DFT results

As measured, unstrained SrTiO3 (Pm-3m) has a band gap of 3.2 eV (powder, photoelectrochemical photocurrent spectrum). At the PBE level, cubic SrTiO3 [Pm-3m] (-3% biaxial strain in the (111) plane) shows a calculated band gap of 1.71 eV.
According to PET-MAD-S 1.6 (machine-learned potential), BC8 Si (+3% biaxial strain in the (001) plane) has a lowest optical phonon at the zone centre (negative if imaginary) of 175.2 cm⁻¹.
According to HSE06@PBE, W2Mo2Se7Te [Pm] (-1.5% biaxial strain in the (100) plane) has a calculated band gap of 1.39 eV.
According to LDA, ScInN2 [P4/mmm] (+1.2% uniaxial strain along [110]) has a lowest optical phonon at the zone centre (negative if imaginary) of 141.1 cm⁻¹.
At the PBEsol level, Fe₂VTi [P4/mmm] (+2% biaxial strain in the (001) plane) shows a volume of 12.1 Å³/atom.
According to r2SCAN, Ta₂AlLaO₈ [P2] has a hole mass (harmonic mean over directions) of 2.232 m_e.
At the LDA (VWN) level, Mg₂PI [R3m] shows a mean electron effective mass of 0.17 m_e.
According to PW91, Al4Sb3P [P-43m] (-3% biaxial strain in the (001) plane) has a calculated smallest direct gap of 0.725 eV.
At the PBEsol level, Bi₂La [Cmce] (+2% biaxial strain in the (010) plane) shows a volume of 32.8 Å³/atom.
At the r2SCAN+D3(BJ) level, Sc₂ZnO₄ [Fd3̄m] (-1% biaxial strain in the (001) plane) shows an energy relative to the unstrained cell of 1.855 meV/atom and a mean in-plane stress, positive in tension of -2.550 GPa.
At the PBEsol level, GaIn₃Sb₄ [R3m] shows a volume of 33.1 Å³/atom.
At the MACE-MPA-0 (machine-learned potential) level, NiAgAsBr [R3m] (at 3 GPa) shows a volume of 19.7 Å³/atom.
According to MS2, CdZn9 [Amm2] (+1.5% biaxial strain in the (001) plane) (remark: doubtful: the k-mesh, or the interpolation on it, may be too coarse) has a density of states within about 0.2 eV of the Fermi level of 0.254 states/eV per atom.
At the LDA level, AlGa₂In₂P₅ [R3m] shows a calculated band gap of 0.75 eV.
According to GLLB-SC, a freestanding sheet of Sc₂SeTe₂ (+2.4% uniaxial strain in its plane, at right angles to a shortest lattice vector, other dimensions held) has a hole mass (harmonic mean over directions) of 0.238 m_e.
At the MACE-MPA-0 (machine-learned potential) level, TiCrN₂ [P6₃/mmc] shows an elastic constant C44 of 83.38 GPa, a Poisson's ratio (Hill average) of 0.302, a longitudinal speed of sound in a polycrystal of 7.857 km/s, a transverse speed of sound in a polycrystal of 4.183 km/s and an elastic Debye temperature of 666.9 K.
At the PET-OMat-S (machine-learned potential) level, Ni₂Co₂SiGe [P6̄m2] shows a formation energy of -0.30 eV/atom.
According to PBEsol, a freestanding sheet of SnHf₃SSe₇ has an electron affinity of 5.57 eV.
In the lab, NaF (Fm-3m) shows a highest zone-centre phonon of 250.5 cm⁻¹. According to PBEsol, rock-salt NaF [Fm3̄m] (remark: without LO-TO splitting) has a highest zone-center phonon frequency of 251 cm-1.
At the HSE06@PBE level, CdZn7S8 [P3m1] (+5.4% shear strain between [0001] and [1-100]) shows a calculated band gap of 2.55 eV.
At the rigid-ion Morse (force field) level, TiZrBa₂O₆ [P4/mmm] (-1% biaxial strain in the (001) plane) shows an energy relative to the unstrained cell of 3.011 meV/atom and a mean in-plane stress, positive in tension of -3.575 GPa.
According to PBEsol, Ta₂Cl [C2/m] (remark: without LO-TO splitting) has a highest zone-center phonon frequency of 256 cm-1.
At the PBEsol level, Cr₃TiO₆ [R3] (-2% uniaxial strain along [1-100]) shows a net magnetic moment of 0.20 μB/atom.
According to revPBE+D3(BJ), Al3PAs2 [P3m1] has a lowest optical phonon at the zone centre (negative if imaginary) of 66.86 cm⁻¹.